Sc₄InAlN₆ (#8) / PET-OMAD-S (machine-learned potential) / V/N 10.9 Å3/atom
AlP (#187) / rev-vdW-DF2 / ΔH_f -0.19 eV/atom; vs experiment: AlP (F-43m): formation enthalpy -166.5 kJ/mol, or -0.8628 eV/atom (single crystal, 298 K)
PbSi₂C₃ (#156) / DFT-PBEsol / elastic stiffness constant C33 407.9 GPa / elastic stiffness constant C44 93.73 GPa
CoIrAl₂ (#225), at the lattice parameters of LiIrAl₂ / DFT-r2SCAN / D(E) averaged from about 0.2 eV below to about 0.2 eV above E_F 0.358 states/eV per atom / mean magnitude of the group velocity on the Fermi surface 6.226 10⁵ m/s / near-E_F spin polarization 26.34 % / largest single-site spin moment (m_max) 0.994 Bohr magnetons
ordered Zr₀.₅Ti₀.₅CoBi (#115) / PET-OMat-S+D3(BJ) (machine-learned potential) / elastic stiffness constant C44 51.69 GPa / ν_VRH 0.279 / v_L (polycrystal) 4.708 km s⁻¹ / isotropic aggregate V_S 2.607 km s⁻¹ / Debye temperature derived from elastic moduli 326.6 K
ordered Ge₀.₂₅Si₀.₇₅O₂ (#150), P321-ordered, unlike-pair fraction 50% / DFT-PBE / V/N 16.7 Å3/atom
InGaAl₄N₆ (#156), -0.75% biaxial strain parallel to (0001) / DFT-PBEsol / effective mass of electrons 0.31 m_e
Hf2ZrTiO8 (Pmm2), at 1.5 GPa / DFT-PBE / calculated energy band gap 2.72 eV
HfTiTaN₃ (#164) / PET-OMAD-S (machine-learned potential) (remark: without LO-TO splitting) / top zone-centre optical mode 594 1/cm
Fe₃Pt₂Pd₃ (#115), at the lattice parameters of Fe₃Pt₂Ni₃ / DFT (LDA) / net spin moment 1.19 μB/atom
PbTe (#63) / r2SCAN+rVV10 / V/N 33.8 Å3/atom; vs experiment: PbTe (Fm-3m): volume 33.36 Å³/atom (120 K, diffraction)
InAlO₃ (#194), at the lattice parameters of InGaO₃ / DFT-r2SCAN / calculated direct gap E_g,dir 2.870 eV
ordered MoS₀.₅Se₁.₅ (#164), +0.75% biaxial strain parallel to (0001) / DFT (LDA) / effective mass of electrons 0.61 m_e
Ba₂Cu₃O₄Cl₂ (#139), shear strain of +0.75% between the [001] and [100] directions / DFT (LDA) / ⟨d_NN⟩ 2.255 Å / minimum first-shell distance around O 1.868 Å / largest O–ligand distance in the first coordination shell 1.913 Å
Li2ZrWO6 (R3) / PET-OMat-S+D3(BJ) (machine-learned potential) / lowest optical-branch frequency at the BZ center (negative for an imaginary mode) 154.1 1/cm
hcp Ir (P63/mmc), +2% biaxial strain in the (0001) plane, other dimensions held / DFT-PBEsol (remark: without LO-TO splitting) / top zone-centre optical mode 191 1/cm
ZrNbMoN3 (P21/m), +2% uniaxial strain along [001] / DFT-PBE / D(E) averaged from about 0.4 eV below to about 0.4 eV above E_F 0.224 states/eV per atom
Ba₃Zr₂SnO₉ (#164) / SevenNet-l3i5 (machine-learned potential) / V/N 15.1 Å3/atom
WTi3Si2Ge2 (Pm), -3.6% biaxial strain in the (001) plane / DFT-r2SCAN / largest Ti–ligand distance in the first coordination shell 2.946 Å / strain component in the direction normal to (001) 2.647 %
K₂Au₂I₃F₃ (#42) / SevenNet-0 (machine-learned potential) / V/N 34.8 Å3/atom
WMo₅N₆ (#12), shear strain of +3% between the [100] and [010] directions / DFT-PBE / ⟨d_NN⟩ 2.152 Å / minimum first-shell distance around W 2.145 Å / largest W–ligand distance in the first coordination shell 2.197 Å
tetragonal ZrOS (#129) / DFT-PBEsol / hole effective mass (harmonic mean over directions) 0.456 m_e
ordered Mg₀.₃₇₅Zn₀.₂₅Cd₀.₃₇₅Se (#6), at the lattice parameters of Mg₃Zn₂Cd₃S₈ / DFT (LDA) / calculated energy band gap 0.99 eV
AgP₂ (#14), shear strain of +4.5% between the [001] and [010] directions / PBE0 / calculated energy band gap 1.93 eV